Simulation summary

Formula & Space group & Functional & Remark & Result & measured \\
\hline
I1 Si1 Y2 & No. 227 & r²SCAN & - & mean atomic volume 29 Å³ per atom & - \\
BaMg2 & Fd-3m & GGA-PBEsol & - & ω_log 9.1 meV; intrinsic London penetration depth 79 nm; ξ_clean 46 nm; superconducting gap anisotropy on the Fermi surface 23 %; λ⟨ω²⟩ 132 meV² & - \\
H1 Rh1 Sc1 & No. 123 & GGA-PBEsol & - & ΔH_f -0.8 eV/atom & - \\
TaON & I41md & r2SCAN+rVV10 & - & mean atomic volume 13 Å³ per atom & TaON (P21/c): volume 10.76 Å³/atom (diffraction) \\
Hf1 Si1 Te4 & No. 11 & HSE & - & calculated band-gap energy 0.0 eV & - \\
Co1 Si1 Sr1 & No. 129 & GGA-PBEsol & - & intrinsic (phonon-limited) resistivity along the easy transport direction at 300 K 15.59 uOhm cm; electrical resistivity anisotropy ratio (max/min) 1.40; electron-phonon resistivity at 77 K in the Ziman approximation 2.80 uOhm cm; phonon-limited temperature coefficient of resistivity α (300 K) 0.38 % per K; Drude relaxation time at 300 K 22.4 fs; plasma frequency (PBEsol) 3.36 eV & - \\
Be1 Br4 Zn1 & No. 23 & r2SCAN+rVV10 & - & highest hole effective mass in any crystal direction 3.99 m0; splitting between the top two valence bands at the VBM 0.01 eV; minimum energy separation to the next conduction band for states near the CBM 1.25 eV; smallest energy separation to the next band among states near the valence band maximum 0.00 eV; splitting between the spin-up and spin-down conduction band minima 0.00 eV; depth of the highest opposite-spin valence state below the valence band maximum 0.00 eV & - \\
α-Fe₂O₃ & - & r2SCAN+U & - & mean atomic volume 10 Å³ per atom & volume 10.06 Å³/atom (diffraction) \\
B20 TcSi & - & r²SCAN & - & ρ(300 K) for 8 nm × 8 nm wire from r2SCAN 86.9 uOhm cm & - \\
Ag1 Au1 S1 & No. 227 & r2SCAN+rVV10 & - & magnetization M 0.0 μB/atom & - \\
YRuB2 & Pnma & r²SCAN & - & magnetization M 0.0 μB/atom & - \\
In2 Mo1 S4 Ta1 & No. 187 & r2SCAN, for the best-conducting or the mean polarisation & - & lowest plasmon energy for the most conductive or the average polarisation 1.90 eV & - \\
Au1 Li1 Na2 Te2 & No. 72 & r2SCAN+rVV10 & - & mean atomic volume 28 Å³ per atom & - \\
I2 Te1 Zn2 & No. 119 & r2SCAN+rVV10 & - & mean atomic volume 33 Å³ per atom & - \\
F1 Mo1 O3 Rb1 & No. 3 & r²SCAN & - & calculated density 3.99 g/cm^3; energy above the convex hull of competing phases 2 meV/atom; cohesion energy 5.06 eV/atom & - \\
Ba1 K2 N4 Ti2 & No. 142 & GGA-PBEsol & - & magnetization M 0.0 μB/atom & - \\
Ti3B4Sb & P-6m2 & r²SCAN & - & mean atomic volume 11 Å³ per atom & - \\
Ba3 O9 W2 & No. 167 & GGA-PBEsol & - & calculated density 7.56 g/cm^3 & - \\
As1 Cd1 S3 & No. 12 & r2SCAN, of the electrons alone, at long wavelengths & - & n_max − n_min 0.462; n 2.480 & - \\
Ge2 Ni2 Pr1 & No. 139 & r2SCAN, at 300 K with vibrations & - & V(300 K) from r2SCAN with phonon contributions 17.10 Å³ per atom & volume 16.77 Å³/atom (diffraction) \\
Cl6 Mg2 Sr1 & No. 162 & r2SCANh & - & magnetization M 0.0 μB/atom & - \\
N1 Nd1 O2 Ti1 & No. 62 & r²SCAN & without LO-TO splitting & ω_max(Γ) 799 1/cm & - \\
Ba2 Mg1 Mo1 N4 & No. 82 & r²SCAN & - & ΔH_f -1.0 eV/atom & - \\
F2 In3 N5 Zn4 & No. 119 & r2SCAN+rVV10 & - & ΔH_f -0.6 eV/atom & - \\